crystal	symmetry	experiment	functional	formation energy [eV atom⁻¹]
SrAlSi3	I4mm	-	r²SCAN	-0.2
ThTe	Pm-3m	-	r²SCAN	-1.2
RhPdPt2H	R3m	-	r²SCAN	0.0
CaBiTe2	R-3m	-	r²SCAN	-0.8
B2 YAg	-	formation enthalpy -53.6 kJ/mol, or -0.278 eV/atom	r²SCAN	-0.3
MgCd2TeO6	P2_1/c	-	r2SCAN+rVV10	-1.7
Na3Dy2(BO3)3	C2	-	r²SCAN	-2.9
RbTaO2Cl2	P4/mmm	-	r2SCAN+rVV10	-2.5